Compound & Space group & Case & Method & Remark & Volume [Å3/atom] & observed \\
\hline
TaCo$_{6}$Ge$_{6}$ & P6/mmm, hexagonal & [1-100] axis strained uniaxially by -2% & MACE-MPA-0 (machine-learned potential) & - & 13 & - \\
tungstia & Pm-3m, cubic & [110] axis strained uniaxially by -1.5% & DFT-PBEsol & - & 14 & unstrained WO3 (P21/c): volume = 13.22 Å³/atom (diffraction) \\
CsCl-type PdMn & - & - & MS2 & not the ground state & 15 & volume = 15.63 Å³/atom (diffraction) \\
In2PBr & P-6m2 & - & rev-vdW-DF2 & - & 35 & - \\
CoNi$_{2}$Si$_{6}$ & P-3m1, trigonal & - & DFT-PBEsol & - & 13 & - \\
Mn2BiCl & P4mm & - & vdW-DF-cx & - & 22 & - \\
MoVS$_{2}$Se$_{2}$ & P-6m2, hexagonal & +2.4% (0001) biaxial strain & PBE+D3(BJ) & - & 19 & - \\
Ge$_{2}$ZrTiO$_{6}$ & R3m, rhombohedral & [0001] axis strained uniaxially by -2.4% & DFT-PBE & - & 13 & - \\
WMoSSe3 & P3m1 & -3% biaxial strain in the (0001) plane & PBE+D3(BJ) & - & 18 & - \\
Sr$_{2}$TiSnO$_{6}$ & I4/m, tetragonal & -1.5% (100) biaxial strain & rigid-ion Morse (force field) & doubtful & 12 & - \\
TiNb$_{2}$N$_{3}$ & P-3m1, trigonal & - & DFT (LDA) & - & 10 & - \\
CuTlSn$_{2}$P$_{4}$ & I-4, tetragonal & - & DFT-PBEsol & - & 23 & - \\